1. VCrSe2 (P-4m2): rVV10 atomic volume 19.7 Å³/atom
2. Ir2Rh (Immm): LDA atomic volume 13.6 Å³/atom
3. Co2N (Pnnm), +1.8% [010]/[100] shear strain: HISS (remark: doubtful: it relaxed to a cell whose proportions differ from the given one's by over 8%; without LO-TO splitting) highest Γ-point phonon frequency 649 cm⁻¹
4. HfGe3O8 (Pm): r²SCAN atomic volume 13.2 Å³/atom
5. AgMg2Ga (R3m): PET-MAD-S 1.6 (machine-learned potential) (remark: without LO-TO splitting) highest Γ-point phonon frequency 259 cm⁻¹
6. Mo6PtIr (Pm-3): LDA density of states N(E) averaged over approximately E_F ± 0.2 eV 1.204 states/eV per atom
7. Cd2Mg2S3Se (P3m1): HSE06 computed energy band gap 2.35 eV
8. TaTiCSi (Pmm2): r2SCAN+SOC computed energy band gap 0.00 eV
9. RuTa2Ti2 (I4/mmm): HSE06 computed energy band gap 0.00 eV
10. delafossite CuGaO2 (R-3m), at 7.5 GPa: HSE06 computed energy band gap 2.64 eV; vs expt.: CuGaO2 (R-3m) at ambient pressure: band gap 2.55 eV (powder, optical absorption)
11. Sr6Si2N (Fm-3m): PET-OMAD-S (machine-learned potential) formation enthalpy -0.41 eV per atom
12. TaLaMg2O6 (R-3): DD-RSH-CAM+SOC computed smallest direct gap 7.373 eV